First-principles data

crystal & symmetry & case & functional & V/N [Å³ per atom] & experiment \\
\hline
tetragonal Fe$_{2}$Sr$_{3}$O$_{4}$Cl$_{2}$ & I4/mmm, tetragonal & - & r²SCAN & 16 & - \\
tetragonal HfCa$_{2}$O$_{4}$ & I4/mmm, tetragonal & P = 15 GPa & HSE06 & 13 & - \\
hexagonal Sn$_{2}$CrHf$_{6}$ & P-62m, hexagonal & +1.2% (10-10) biaxial strain & r²SCAN & 21 & - \\
orthorhombic Pd$_{3}$Ba$_{2}$O$_{5}$ & Cmmm, orthorhombic & - & MACE-MPA-0 (machine-learned potential) & 17 & - \\
monoclinic LuS$_{2}$ & P2$_{1}$/c, monoclinic & - & PET-OMat-S (machine-learned potential) & 19 & - \\
trigonal AlAgS$_{2}$ & P3m1, trigonal & - & WC & 18 & volume = 18.14 Å³/atom (diffraction) \\
cubic AlRhRuTi & F-43m, cubic & -2.4% (110) biaxial strain & PBEsol & 13 & - \\
monoclinic Pb$_{2}$NaYS$_{4}$ & P2/m, monoclinic & - & r²SCAN & 24 & - \\